Crystal; Space group; Case; Functional; Remark; Result; observed
orthorhombic GeSi5; Imm2, #44; -2.25% uniaxial strain along [010]; r²SCAN; -; volume 20.2 Å³/atom; -
hexagonal manganese monogermanide; P6/mmm, #191; -; HSE; -; calculated band gap 0.00 eV; MnGe (P213): band gap = 0 eV (a metal, no gap)
tetragonal ScInAl2N4; P-4m2, #115; +2.4% biaxial strain in the (001) plane, other dimensions held; HSEsol; -; calculated smallest direct gap 2.936 eV; -
tetragonal TiNbRu2; P4/mmm, #123; -; HSE; -; calculated band gap 0.00 eV; -
TiMnCoSn; F-43m; +3% biaxial strain in the (001) plane, other dimensions held; GGA-PBEsol; -; lowest optical phonon at the zone centre (negative if imaginary) 191.5 cm⁻¹; -
rhombohedral Pb2Sn2SeTe3; R-3m, #166; -; MACE-MPA-0 (machine-learned potential); without LO-TO splitting; top optical phonon 143 cm-1; -
SiO2; P21/c; -; optB88-vdW; -; calculated smallest direct gap 5.624 eV; SiO2 (P42/mnm): optical gap = 8.75 eV (single crystal, 290 K, optical absorption threshold)
rhombohedral LaScSe2; R3m, #160; on the lattice of YScSe2; GGA-PBEsol; -; "density of states within about 0.2 eV of the Fermi level 0.374 states/eV per atom; mean Fermi velocity 3.670 10⁵ m/s; Drude plasma energy (mean over directions) 2.662 eV; resistivity times mean free path, ρλ (mean over directions) 32.16 10⁻¹⁶ Ω m²; resistivity times mean free path, ρλ (in the basal plane) 28.31 10⁻¹⁶ Ω m²; resistivity times mean free path, ρλ (along c) 44.14 10⁻¹⁶ Ω m²"; -
Mg4GeTe3S2; Cm; on the lattice of Mg4GeSe3S2; r²SCAN; -; "mean distance to the nearest neighbour 2.578 Å; mean distance from the Te site to its 6 nearest neighbours 2.780 Å"; -
SrPtCuZn; R3m; -; MACE-MPA-0 (machine-learned potential); -; volume 22.2 Å³/atom; -
MgScZnNi; F-43m; -; GGA-PBEsol; -; elastic Debye temperature 384.0 K; -
monoclinic Ta2Nb2Pt; Cm, #8; -; HISS; -; calculated band gap 0.00 eV; -
HfTiMnRu; P4mm; -; r2SCAN+SOC; -; net moment 0.17 μB/atom; -
monoclinic CsRbHfCl2I4; Cm, #8; -; r²SCAN; -; "mean electronic relative permittivity 3.486; long-wavelength refractive index (mean over directions) 1.867"; -
Ba2MgInZn2Ga4; C222; -; OFR2; -; energy of formation -0.41 eV/atom; -
tetragonal BaAu2GaGe; I-4m2, #119; -; PET-MAD-S 1.6 (machine-learned potential); -; "shear modulus (Hill average) 24.85 GPa; Young's modulus (Hill average) 66.16 GPa; elastic constant C11 113.8 GPa; elastic constant C12 34.95 GPa; elastic constant C13 52.11 GPa; elastic constant C33 83.32 GPa"; -